According to HSE06, anhydrite (CaSO4) (Cmcm) has a computed least direct gap of 8.60 eV.
According to r2SCAN+rVV10, Hf2BCl2 (P6_3/mmc, No. 194) has an energy of formation of -1.3 eV per atom.
According to r2SCAN+rVV10, MgCdSi2As4 (I-4, No. 82) has a static permittivity of 12.
When RbTi2(PO4)3 (R-3c) is measured, the volume is 12.97 Å³/atom (295 K, diffraction). At the r2SCAN+rVV10 level, RbTi2(PO4)3 (R-3c, No. 167) shows a volume of 13 Å³ per atom.
According to r2SCAN+rVV10 with independent particles and HSE06's gap, at long wavelengths, LiIn2PS2 (I-4m2, No. 119) has a long-wave birefringence by independent particles of 0.016 and a long-wave refractive index by independent particles of 2.46.
According to r2SCAN+rVV10, MnAgAs (manganese silver arsenide) (P4/nmm, No. 129) has a largest atomic moment of 3.96 μB, a magnetisation of 0.00 T and a lead of parallel spins over the best other order of -385.8 meV per magnetic atom.
At the r2SCAN, averaged at 300 K level, Tl2Ba2O5 (thallium barium oxide) (Pnma, No. 62) shows a mean hole mass of 0.64 mₑ.
At the PBEsol level, intermetallic SrCuPb (P6_3/mmc, No. 194) shows a net moment of 0.0 μB per atom.
Measurements on Sb2O3 (Pccn) find a band gap of 3.32 eV (powder, UV-Vis diffuse reflectance). At the r2SCAN+rVV10 level, antimony trioxide (C2/c, No. 15) (spin-paired calculation) shows a computed least direct gap of 2.48 eV.
At the HSE06 level, double perovskite Rb2NaInF6 shows a volume of 17 Å³ per atom.
According to r2SCAN+rVV10, Na2ZnS2 (sodium zinc sulfide) (Ibam, No. 72) has a Fröhlich coupling α of the electrons of 1.55, a binding of the electrons' large polaron of 53.0 meV, a Fröhlich coupling α of the holes of 3.60, a binding of the holes' large polaron of 126.2 meV, a mean energy of the longitudinal polar phonons of 33 meV and a static permittivity behind the polarons of 10.0.
At the r2SCAN+rVV10 level, intermetallic Na2LiRhSn4 (P4/mmm, No. 123) shows a volume of 21 Å³ per atom.
According to r2SCAN, CeSbN (P4/nmm, No. 129) has a density of 6.84 g/cm³, a cohesive energy of 5.03 eV/atom and a states at Fermi level of 0.275 per eV per atom.
According to r2SCAN+rVV10, K5CuSb2 (P63/mmc) has a computed band gap of 0.9 eV.
According to r2SCAN, KPtTl (Pnma) has a volume of 30 Å³ per atom.
According to HSE06, LuTiTaO6 (P3) (remark: without LO-TO splitting) has a top optical phonon of 776 cm⁻¹.
At the HSE06 level, Ca6Ge2Se3S5 (Pm, No. 6) shows a volume of 24 Å³ per atom.
At the r2SCAN+rVV10 level, Li5NbO5 (C2/m) shows a volume of 10 Å³ per atom.
According to HSE06, HgTaO3 (C2/m) has a volume of 18 Å³ per atom.
At the r2SCAN, averaged at 300 K level, Ag2SeO3 (Cm) shows a mean hole mass of 1.79 mₑ.
At the PBE level, intermetallic LaSnBi (Cmcm, No. 63) shows an energy of formation of -0.7 eV per atom.
At the PBEsol level, intermetallic SrAu2Zn3 (P6/mmm, No. 191) (wavelength: 633, thickness: 10) shows a chroma C* of 8, a share of sunlight that a flat surface absorbs of 25 %, a transmittance of daylight through a film 10 nm thick of 37 %, a width of the hyperbolic range of photon energy of 0.00 eV and a contrast of the reflectance between polarisations at 633 nm of 13 points.
At the a learned potential, quasi-harmonic to first order, on a structure that the potential relaxed and DFT didn't level, La3Pd3Sb4 (lanthanum palladium antimonide) (I-43d, No. 220) shows a thermal expansion along c at 300 K by a learned potential of 12.7 10⁻⁶/K.
At the r2SCAN+rVV10, from the optical spectrum level, LiHfSe2 (lithium hafnium selenide) (R-3m, No. 166) shows a plasma energy of the free electrons of 4.29 eV.